Simulation summary

According to r2SCAN, LaCuTc₂O₆ [R32] has a largest local moment of 1.44 μB, a magnetization of 0.00 T and a ferromagnetic stabilization energy relative to the lowest competing magnetic order of -272 meV per magnetic atom. According to r2SCAN, Rb₂LiFe₂S₄ [C2/m] has a largest local moment of 3.37 μB, a magnetization of 0.00 T and a ferromagnetic stabilization energy relative to the lowest competing magnetic order of -206 meV per magnetic atom. According to r2SCAN, CaNi₃ [R3̄m] has a largest local moment of 0.52 μB, a magnetization of 0.22 T and an abs(P(E_F)) of 53 %. At the r2SCAN level, CaNiIr [Imma] shows a largest local moment of 0.15 μB, a magnetization of 0.05 T and an abs(P(E_F)) of 7 %. According to r2SCAN, La₂FeGa₆ [Fm3̄m] has a largest local moment of 2.78 μB, a magnetization of 0.17 T, an abs(P(E_F)) of 14 % and a ferromagnetic stabilization energy relative to the lowest competing magnetic order of 70 meV per magnetic atom. According to r2SCAN, CuNiGa₄S₈ [P4̄] has a largest local moment of 1.38 μB, a magnetization of 0.00 T and a ferromagnetic stabilization energy relative to the lowest competing magnetic order of -77 meV per magnetic atom. According to r²SCAN+U, LaCoAlCmO₆ [R3] (remark: the magnetic order is undecided) has a largest local moment of 6.45 μB, a magnetization of 0.75 T and a ferromagnetic stabilization energy relative to the lowest competing magnetic order of 0.0 meV per magnetic atom. At the r²SCAN+rVV10 level, GdCoC₂ [Amm2] (remark: the magnetic order is undecided) shows a largest local moment of 6.96 μB, a magnetization of 1.68 T, an abs(P(E_F)) of 32 % and a ferromagnetic stabilization energy relative to the lowest competing magnetic order of 1 meV per magnetic atom. According to r2SCAN, KFeHgAs [P4/nmm] has a largest local moment of 2.97 μB, a magnetization of 0.00 T, an abs(P(E_F)) of 0.0 % and a ferromagnetic stabilization energy relative to the lowest competing magnetic order of -267 meV per magnetic atom. According to PBEsol, FeCrTe [F4̄3m] has a largest local moment of 2.42 μB, a magnetization of 0.49 T, an abs(P(E_F)) of 100 % and a ferromagnetic stabilization energy relative to the lowest competing magnetic order of 32 meV per magnetic atom. At the PBE level, CrU₂N₃ [Immm] shows a largest local moment of 1.03 μB, a magnetization of 0.31 T and an abs(P(E_F)) of 34 %. According to r²SCAN+U, Mn₂Mo₃O₈ [R3m] has a largest local moment of 4.19 μB, a magnetization of 0.00 T and a ferromagnetic stabilization energy relative to the lowest competing magnetic order of -22.1 meV per magnetic atom. Experimentally, Mn2Mo3O8 (P63mc) has an ordered moment of 4.3 μB (for Mn, 4.2 K, neutron powder diffraction). At the r2SCAN level, Y₂CoN₃ [Immm] (remark: the magnetic order is undecided) shows a largest local moment of 1.42 μB, a magnetization of 0.31 T, an abs(P(E_F)) of 81 % and a ferromagnetic stabilization energy relative to the lowest competing magnetic order of 0.0 meV per magnetic atom. According to r2SCAN, KEuCr2O6 [P4/mmm] has a largest local moment of 6.13 μB, a magnetization of 0.00 T, an abs(P(E_F)) of 0.0 % and a ferromagnetic stabilization energy relative to the lowest competing magnetic order of -29 meV per magnetic atom. At the r²SCAN+U+rVV10 level, CoCrI₄ [P2₁2₁2] shows a largest local moment of 3.72 μB, a magnetization of 0.00 T and a ferromagnetic stabilization energy relative to the lowest competing magnetic order of -31 meV per magnetic atom. At the r2SCAN level, W₃Fe₂SiC₃ [Amm2] shows a largest local moment of 2.06 μB, a magnetization of 0.00 T, an abs(P(E_F)) of 0.0 % and a ferromagnetic stabilization energy relative to the lowest competing magnetic order of -95 meV per magnetic atom.